Sc2Ge2Te5 in P-3m1 was studied in HSE03, where its theoretical VBM–CBM gap equals 0.90 eV.

Tl2Ba2CuO6 in I4/mmm (+0.75% biaxial strain in the (100) plane) was studied in GGA-PBE, where its theoretical VBM–CBM gap equals 0.00 eV.

Within GGA-PBEsol, yttrium scandium indium nitride (YScInN₃) in P3m1 (+3.6% shear deformation between [112̄0] and [0001]) is found to have a theoretical VBM–CBM gap of 1.07 eV.

Within HSE06@PBE, In5Ga3Se8 in C2 is found to have a theoretical VBM–CBM gap of 0.79 eV.

Sn2BiSb3Te8 in Cm (+1.5% biaxial strain in the (100) plane) was studied in r²SCAN, where its theoretical VBM–CBM gap equals 0.24 eV.

Within revTPSS, yttrium scandium aluminum nitride (YSc₃Al₂N₆) in P3m1 (P3m1 configuration, 8% heteroatomic pairs) (remark: doubtful: the gap is so narrow that the bands may be crossed or inverted) is found to have a theoretical VBM–CBM gap of 0.04 eV.

Within GW (G0W0@PBE), wurtzite SiC (pressurized to 10 GPa) is found to have a theoretical VBM–CBM gap of 3.11 eV. In experiments on SiC (P63mc) at ambient pressure, the band gap is 3.33 eV (optical).

tantalum oxide (Ta₂O₅) in I4/mmm was studied in LDA+U, where its theoretical VBM–CBM gap equals 1.34 eV. In the lab, Ta2O5 (phase not stated) shows a band gap of 4.0 eV (n-type).

Within HSE, hafnium tin sulfide (HfSnS₄) in P3̄m1 is found to have a theoretical VBM–CBM gap of 1.74 eV.

CsCl-type MgAu was studied in LDA (VWN), where its theoretical VBM–CBM gap equals 0.00 eV.

Within GGA-PBEsol, GePb₃C₃Sn in P3m1 (pressurized to 6 GPa) is found to have a theoretical VBM–CBM gap of 0.00 eV.

KNbO3 in Pm-3m (+2.25% biaxial strain in the (001) plane, other dimensions held) was studied in GW (G0W0@PBEsol), where its theoretical VBM–CBM gap equals 2.40 eV.